DFT results

compound	space group	case	experiment	method	remark	result
La6Ge2Se3S	C2	-	-	HSE06	-	theoretical band gap 0.00 eV
Zn3SSeTe	Cm, #8	-	-	PBEsol	without LO-TO splitting	top optical phonon 303 cm⁻¹
Al2SSe2	Cm, #8	at the lattice parameters of Ga2SSe2	-	LDA	-	theoretical band gap 1.26 eV
HfTaMo2	P4/mmm, #123	-	-	TPSS	-	density of states within about 0.2 eV of the Fermi level 1.230 states/eV per atom; mean Fermi velocity 4.602 10⁵ m/s
LaNi2P2	I4/mmm, #139	under an applied pressure of 5 GPa	-	r2SCAN	-	change in volume -3.837 %
In3GaSeS3	Pm	-3% biaxial strain in the (001) plane	-	HSE06	-	volume 24.4 Å³ per atom
Mn2FeGa	F-43m	-3% biaxial strain in the (001) plane	-	PBEsol	doubtful; without LO-TO splitting	top optical phonon 297 cm⁻¹
TiNi2Al3	P4/mmm, #123	-	-	GAM	-	energy of formation -0.59 eV per atom
RuAl5	P-3m1, #164	-	-	r2SCAN	-	volume 15.4 Å³ per atom
BiCrO3	R3c, #161	-	BiCrO3 (monoclinic distorted perovskite, C2/c): ordered moment = 2.55 μB (powder, for Cr, neutron diffraction)	r2SCAN	-	largest spin moment on one atom 2.508 μB
SrAu2Sn2	I4/mmm, #139	-	-	PBEsol	-	energy of formation -0.55 eV per atom
A15 V3Ge	Pm-3n	-	-	HSE06	without LO-TO splitting	top optical phonon 320 cm⁻¹